WMoN2 [#187] was studied in PET-OMAD-S (machine-learned potential), where its mean atomic volume equals 10 Å^3/atom. CdIn2Te4 (cadmium indium telluride) [#1] was studied in DFT (r2SCAN), where its mean atomic volume equals 36 Å^3/atom. In experiments on CdIn2Te4 (I-4), the volume is 34.10 Å³/atom (diffraction). AgNO2 (silver(I) nitrite) [#44] (uniaxial strain ∥ [100]: +2.4%) was studied in DFT (LDA), where its mean atomic volume equals 12 Å^3/atom. When unstrained AgNO2 (Imm2) is measured, the volume is 14.10 Å³/atom (diffraction). Ba2HfZrO6 [#225] was studied in SevenNet-0 (machine-learned potential), where its mean atomic volume equals 15 Å^3/atom.